First-principles data

KLuS2 in No. 166, strontium substitutional on potassium, 14.3% Sr substitution by PBE (remark: doubtful) → net spin moment of the cell 0.195 μB, largest spin moment on one atom 0.011 μB
WMoO5 in No. 38, (010)-oriented surface, 3.7 Å slab by r2SCAN (remark: doubtful: it includes the strain energy of another functional's geometry) → surface energy 0.64 J/m2
SnGeS2Se2 in No. 12 by PBEsol+D3(BJ) → volume 21.3 Å³/atom
MgZnO2 in No. 31, neutral vacant zinc site, biaxially strained by +2% in the (001) plane ({0001} in hexagonal notation), cell of 32 atoms by PBEsol → mean outward shift of the defect site's first shell of neighbours 0.234 Å, largest shift of a host atom 0.258 Å
Cu3In2AlO6 in C2/m, (100) surface, 7.0 Å film by SCAN → ionization energy 5.74 eV
InGa3O6 in No. 146, neutral vacant gallium site (site 2 of 3), vs. pure elements, 40 atoms/cell by PBEsol (remark: doubtful) → defect formation energy 9.07 eV
TaIrSi in No. 62 by PET-MAD-S 1.6 (machine-learned potential) → volume 14.6 Å³/atom; vs observed: volume = 14.64 Å³/atom (diffraction)
wurtzite BN, (11-20)-oriented surface, 12.7 Å slab by r2SCAN (remark: doubtful: it includes the strain energy of another functional's geometry) → surface energy 2.39 J/m2
SnSeO4 in No. 62 by HSEsol → calculated widest gap near the Fermi level 4.050 eV, calculated gap between filled and empty levels 4.050 eV
monoclinic InGaO3 in No. 12, (100)-oriented surface, 6.3 Å slab by LDA → ionization energy 7.06 eV
Al4In7GaN12 in No. 156, neutral vacant aluminum site (site 1 of 2), supercell size: 24 atoms by PBEsol → mean outward shift of the defect site's first shell of neighbours 0.344 Å, largest shift of a host atom 0.371 Å
Zn2TeSe in P-4m2 by PBE → volume 26.5 Å³/atom
beta-GaAlO3, (001)-oriented surface, 5.6 Å slab by PBE → ionization energy 6.67 eV
NaPF6 in No. 148 by HSEsol → calculated widest gap near the Fermi level 9.764 eV, calculated gap between filled and empty levels 9.764 eV
rhombohedral ZnIn2S4 in R3m, neutral S vacancy (next to 3 In), 28-atom cell, from the pure elements by SevenNet-l3i5+D3(BJ) (machine-learned potential) → defect formation energy 1.39 eV
anti-CdCl2-type Cs2O, (11-20)-oriented surface, 10.3 Å slab by r2SCAN → electron affinity 1.07 eV; vs observed: Cs2O (R-3m): electron affinity = 0.6 eV
CdHgTe2 in No. 156, (11-20)-oriented surface, 4.5 Å slab by PET-OMAD-S (machine-learned potential) → surface energy 0.17 J/m2
AuCuSn2 in P-3m1 by PBE (remark: doubtful: it includes the strain energy of another functional's geometry) → energy of formation -0.11 eV/atom
chalcopyrite AgGaS2 in No. 122, (110)-oriented surface, 10.0 Å slab by PBEsol → calculated band gap 1.66 eV; vs observed: bulk AgGaS2 (I-42d): band gap = 2.62 eV (298 K)
Cd5SSe4 in No. 44, neutral antisite sulfur on the selenium sublattice (site 2 of 2), vs. pure elements, 30 atoms/cell by PET-OMat-S (machine-learned potential) → defect formation energy -0.02 eV
TaNbC in P3m1 by PET-OMat-S (machine-learned potential) → energy of formation -0.57 eV/atom
HfTi2V2N5 in No. 71, (001)-oriented surface, 15.0 Å slab by PBEsol → mean distance to the nearest neighbour 2.034 Å, distance between the film's outermost nuclei 13.55 Å, shortest distance between two atoms 1.953 Å
Ga4Se3S in P3m1, Zn substituting for Ga (site 1 of 4), 1 in 16 by LDA (remark: doubtful: it includes the strain energy of another functional's geometry) → substitution energy 0.71 eV
TiVO4 in Cmmm, (010) surface, 9.8 Å film by LDA → calculated band gap 0.00 eV